Simulation summary

Formula, Symmetry, System, lab value, Functional, Remark, Result
BaZn2Bi2, I4/mmm, +0.5% [110] uniaxial strain, -, WC, -, DOS within ~0.2 eV of EF 0.270 states/eV per atom
MnGa2Al6, P-62m, -2% [0001] uniaxial strain, -, PBEsol, -, DOS within ~0.2 eV of EF 0.315 states/eV per atom; E_strain 2.270 meV atom⁻¹; uniaxial tensile stress (negative in compression) -2.233 GPa
Cs2NbBr2I4, I4/mmm, -, -, rSCAN, -, DOS within ~0.2 eV of EF 1.099 states/eV per atom
FeCoPt5, R3m, +1.5% [0001] uniaxial strain, -, optPBE-vdW, -, DOS within ~0.2 eV of EF 0.997 states/eV per atom; spin polarization P close to the Fermi level -22.38 %; maximum site-projected spin moment 2.902 Bohr magnetons
BaPtN, P42/mmc, +6.75% shear strain between [100] and [001], -, BEEF-vdW, -, DOS within ~0.2 eV of EF 0.330 states/eV per atom; E_strain 9.318 meV atom⁻¹; stress in shear 2.048 GPa
D022 NbAl3, -, "(110) plane strained biaxially by +2%, remaining dimensions unchanged", -, HISS, -, "DOS within ~0.2 eV of EF 0.119 states/eV per atom; E_strain 14.08 meV atom⁻¹; average in-plane normal stress (+ tensile, − compressive) 6.881 GPa"
HfVSi, P-62m, -, -, optPBE-vdW, -, DOS within ~0.2 eV of EF 1.057 states/eV per atom; spin polarization P close to the Fermi level 46.76 %; maximum site-projected spin moment 0.453 Bohr magnetons
Mn2Fe5Pd3, P2/m, -, -, HSE06, -, DOS within ~0.2 eV of EF 0.260 states/eV per atom; spin polarization P close to the Fermi level -22.04 %; maximum site-projected spin moment 4.032 Bohr magnetons
NpGa2, Fd-3m, -, "NpGa2 (P6/mmm): ordered moment = 2.39 μB (for Np, Mössbauer spectroscopy and magnetization)", LDA, -, DOS within ~0.2 eV of EF 1.827 states/eV per atom; spin polarization P close to the Fermi level 66.65 %; maximum site-projected spin moment 3.574 Bohr magnetons
MgLa2NiIn, P4/mmm, +4.5% shear strain between [110] and [001], -, r²SCAN-L, -, DOS within ~0.2 eV of EF 0.844 states/eV per atom
Ta2FeIr2CoAl2, P-4m2, -, -, r2SCAN, -, DOS within ~0.2 eV of EF 0.331 states/eV per atom; spin polarization P close to the Fermi level 97.88 %; maximum site-projected spin moment 1.553 Bohr magnetons
CoPd4Zn, P4/mmm, at a pressure of 3 GPa, -, r2SCAN, doubtful: the cell isn't fully relaxed, DOS within ~0.2 eV of EF 0.649 states/eV per atom; spin polarization P close to the Fermi level -55.97 %; maximum site-projected spin moment 2.309 Bohr magnetons; orbital magnetic moment of the most magnetic element 0.092 Bohr magnetons
Co4Pd3Pt2, C2/m, fixed Co4Pd3Ni2 cell, -, PBEsol, -, DOS within ~0.2 eV of EF 0.937 states/eV per atom; spin polarization P close to the Fermi level -51.48 %; maximum site-projected spin moment 1.821 Bohr magnetons
Au4Cu3, Immm, -, -, r2SCAN, -, DOS within ~0.2 eV of EF 0.254 states/eV per atom
antiperovskite Co4N, -, "+2% strain along [001], no Poisson relaxation", "Co4N (Pm-3m): ordered moment = 1.48 μB (film, for Co, 300 K, XMCD)", SCAN, -, DOS within ~0.2 eV of EF 0.973 states/eV per atom; spin polarization P close to the Fermi level -78.29 %; maximum site-projected spin moment 2.056 Bohr magnetons
PdNiCuSn, Pmmm, strained +2.4% in shear between [001] and [010], -, LDA, -, DOS within ~0.2 eV of EF 0.421 states/eV per atom; mean Fermi velocity ⟨vF⟩ 5.974 10⁵ m/s; E_strain 1.565 meV atom⁻¹; stress in shear 1.580 GPa
V5Ru2Fe, I4/mmm, "+2% strain along [001], no Poisson relaxation", -, r2SCAN, -, DOS within ~0.2 eV of EF 0.750 states/eV per atom; E_strain 6.891 meV atom⁻¹; uniaxial tensile stress (negative in compression) 8.694 GPa
Ru2AgCu4, R3m, +1.5% biaxial strain in the (0001) plane, -, r2SCAN, -, "DOS within ~0.2 eV of EF 0.823 states/eV per atom; E_strain 6.764 meV atom⁻¹; average in-plane normal stress (+ tensile, − compressive) 5.426 GPa"
TaWC2, Imm2, fixed TaWN2 cell, -, PBEsol, -, DOS within ~0.2 eV of EF 0.580 states/eV per atom; Hill-averaged shear modulus GH 236.6 GPa; E_Hill 597.3 GPa; ν_VRH 0.262; polycrystalline longitudinal sound velocity 6.853 km/s; transverse wave speed cT in a polycrystalline solid 3.891 km/s
ordered Hf0.5Ti0.5Zr2Si2, P4/m, -1% (001) biaxial strain, -, MGGAC, -, DOS within ~0.2 eV of EF 0.791 states/eV per atom
YNiGe, P63/mmc, fixed LaNiGe cell, -, PBEsol+SOC, -, DOS within ~0.2 eV of EF 0.964 states/eV per atom; maximum site-projected spin moment 0.000 Bohr magnetons
Mo3Ir2Ni, P-6m2, -, -, vdW-DF-cx, -, DOS within ~0.2 eV of EF 0.901 states/eV per atom
RbPtF6, R-3m, -, -, r2SCAN, -, DOS within ~0.2 eV of EF 1.460 states/eV per atom
ReRu3, P63/mmc, -, -, HSE06, doubtful, DOS within ~0.2 eV of EF 0.334 states/eV per atom
LaSnO, P4/nmm, -, -, BLYP, -, DOS within ~0.2 eV of EF 0.285 states/eV per atom
Ni2Cu, P-3m1, -, -, PBEsol, -, DOS within ~0.2 eV of EF 1.348 states/eV per atom; mean Fermi velocity ⟨vF⟩ 2.474 10⁵ m/s; spin polarization P close to the Fermi level -67.90 %; maximum site-projected spin moment 0.447 Bohr magnetons; MAE (positive for easy axis) -0.069 meV atom⁻¹; K_MCA (> 0 for an easy axis) -1.034 MJ/m³
Cu2S3, R-3m, -, -, HSE06+D3(BJ), -, DOS within ~0.2 eV of EF 0.387 states/eV per atom
WTa2VC3, R3m, -, -, r2SCAN, -, DOS within ~0.2 eV of EF 0.402 states/eV per atom
WNi7, P-6m2, -, -, WC, "doubtful: the average over energy may be far from the value at the Fermi level itself, and can even change the other way", DOS within ~0.2 eV of EF 0.966 states/eV per atom
YPdGeSi, Cmcm, -, -, WC, -, DOS within ~0.2 eV of EF 0.319 states/eV per atom
AuCu5, P-62m, -, -, WC, -, DOS within ~0.2 eV of EF 0.314 states/eV per atom
Al3Cu7, Cm, -, -, r2SCAN, -, DOS within ~0.2 eV of EF 0.214 states/eV per atom